{"compound": "Ta2TiSe4", "space_group": "C2/m", "method": "PET-OMat-S (machine-learned potential)", "remark": "without LO-TO splitting", "highest zone-center phonon frequency [cm-1]": 261}
{"compound": "Zn2HgMgTeSe3", "space_group": "Cm", "method": "GGA-PBEsol", "hole mass (harmonic mean over directions) [m_e]": 0.202}
{"compound": "AgYO2", "space_group": "P6_3/mmc", "method": "GGA-PBEsol", "remark": "without LO-TO splitting", "highest zone-center phonon frequency [cm-1]": 653}
{"compound": "Se", "space_group": "Pm-3m", "method": "GGA-PBEsol", "density of states within about 0.2 eV of the Fermi level [states/eV per atom]": 0.499, "mean Fermi velocity [10⁵ m/s]": 15.80}
{"compound": "In4Au4PdNi3Pt4", "space_group": "I4mm", "method": "PET-OMat-S (machine-learned potential)", "volume [Å³/atom]": 16.4}
{"compound": "VMnInF6", "space_group": "P312", "method": "r²SCAN", "largest spin moment on one atom [μB]": 4.595}
{"compound": "MgCdHgS3", "space_group": "C2221", "method": "GGA-PBEsol", "volume [Å³/atom]": 24.2}
{"compound": "CuCoAs", "space_group": "F-43m", "method": "PET-OMat-S (machine-learned potential)", "remark": "without LO-TO splitting", "highest zone-center phonon frequency [cm-1]": 248}
{"compound": "Ta2O5", "space_group": "C2/m", "system": "at a pressure of 3 GPa", "method": "GGA-PBEsol", "onset of strong absorption (10 per μm) [eV]": 3.178, "reflectance at 589 nm [%]": 19.83, "refractive index at 589 nm": 2.605, "extinction coefficient at 589 nm": 0.024, "refractive index at 193 nm": 1.928, "extinction coefficient at 193 nm": 1.204, "measured": "Ta2O5 (phase not stated) at ambient pressure: refractive index = 2.24 (single crystal, at 514.5 nm)"}
{"compound": "RhAgCu2", "space_group": "Pmm2", "method": "GGA-PBEsol", "theoretical band gap [eV]": 0.00}
{"compound": "Ni7Rh2", "space_group": "Fmmm", "method": "GGA-PBEsol", "density of states within about 0.2 eV of the Fermi level [states/eV per atom]": 1.457, "spin polarisation near the Fermi level [%]": -54.08, "largest spin moment on one atom [μB]": 0.747}
{"compound": "InAu2LaO4", "space_group": "C2/m", "method": "GGA-PBEsol", "volume [Å³/atom]": 16.9}
{"compound": "Ni2Sc3Si4", "space_group": "C2/m", "method": "SevenNet-l3i5 (machine-learned potential)", "remark": "without LO-TO splitting", "highest zone-center phonon frequency [cm-1]": 423}
{"compound": "C4S6", "space_group": "P2_1/c", "system": "-1% biaxial strain parallel to (010)", "method": "HSE06+D3", "lattice constant a [Å]": 5.911, "lattice constant b [Å]": 6.790, "lattice constant c [Å]": 10.65, "density [g/cm³]": 1.955, "mean distance to the nearest neighbour [Å]": 1.615, "shortest distance from S to its first shell of neighbours [Å]": 1.640, "measured": "C4S6 (P21/c): a = 5.805 Å (293 K, X-ray diffraction, on the paper's own axes)"}
{"compound": "WC", "space_group": "P6_3/mmc", "method": "MACE-MPA-0 (machine-learned potential)", "volume [Å³/atom]": 10.3, "measured": "WC (P-6m2): volume = 10.38 Å³/atom (diffraction)"}
{"compound": "WCrN2", "space_group": "Pmm2", "system": "-1.6% biaxial strain parallel to (001)", "method": "r²SCAN", "density of states within about 0.2 eV of the Fermi level [states/eV per atom]": 0.607, "mean Fermi velocity [10⁵ m/s]": 3.329, "energy relative to the unstrained cell [meV/atom]": 13.30, "mean in-plane stress, positive in tension [GPa]": -14.72}
{"compound": "MoTiSiC3", "space_group": "P3m1", "method": "r²SCAN", "lattice constant a [Å]": 3.279, "lattice constant c [Å]": 15.62, "density [g/cm³]": 4.749, "mean distance to the nearest neighbour [Å]": 1.954}
{"compound": "Hg2CdMg2Te5", "space_group": "C222_1", "method": "GGA-PBEsol", "mean electron effective mass [m_e]": 0.06}
{"compound": "Ni4VTi3", "space_group": "P4/mmm", "method": "MACE-MPA-0 (machine-learned potential)", "volume [Å³/atom]": 13.3}
{"compound": "HgAg2GeTe4", "space_group": "Pmn2_1", "method": "mBJ", "median energy of the optical transitions [eV]": 3.353}
{"compound": "InAgGeSe4", "space_group": "I-4", "method": "r²SCAN", "mean electron effective mass [m_e]": 0.15}
{"compound": "ScNiCr2O6", "space_group": "R3", "method": "MS-PBEl", "remark": "not the ground state", "theoretical band gap [eV]": 0.00}
{"compound": "Al2ZnCu3", "space_group": "P4/mmm", "method": "r²SCAN", "density of states within about 0.2 eV of the Fermi level [states/eV per atom]": 0.197}
{"compound": "Cu4AgNb", "space_group": "F-43m", "method": "HSE", "remark": "without LO-TO splitting", "highest zone-center phonon frequency [cm-1]": 342}
{"compound": "Ge2SnSi3C6", "space_group": "P1", "method": "HSEsol", "volume [Å³/atom]": 11.9}
{"compound": "PtLa2", "space_group": "R-3m", "method": "GGA-PBEsol", "density [g/cm³]": 8.655, "mean distance to the nearest neighbour [Å]": 2.912, "lattice constant a [Å]": 4.393, "lattice constant c [Å]": 16.29, "mean distance from the La site to its 3 nearest neighbours [Å]": 2.912}
{"compound": "In2Ga2N3As", "space_group": "Pm", "method": "r²SCAN+D3(BJ)", "volume [Å³/atom]": 17.7}
{"compound": "MnFeHfSn2", "space_group": "I-4m2", "method": "PET-OMat-S (machine-learned potential)", "formation energy [eV/atom]": 0.15}
{"compound": "InNi2PdSb", "space_group": "P3m1", "method": "DFT-LDA", "density of states within about 0.2 eV of the Fermi level [states/eV per atom]": 0.552}
{"compound": "Cu2B2SSe3", "space_group": "Pc", "method": "HSE", "formation energy [eV/atom]": -0.29}
{"compound": "HgCa2O2Br2", "space_group": "C2/m", "method": "MACE-MPA-0+D3(BJ) (machine-learned potential)", "lowest optical phonon at the zone centre (negative if imaginary) [cm⁻¹]": 56.68}
{"compound": "MgIn2SnN4", "space_group": "Pmm2", "method": "RPA@r²SCAN", "formation energy [eV/atom]": -0.12}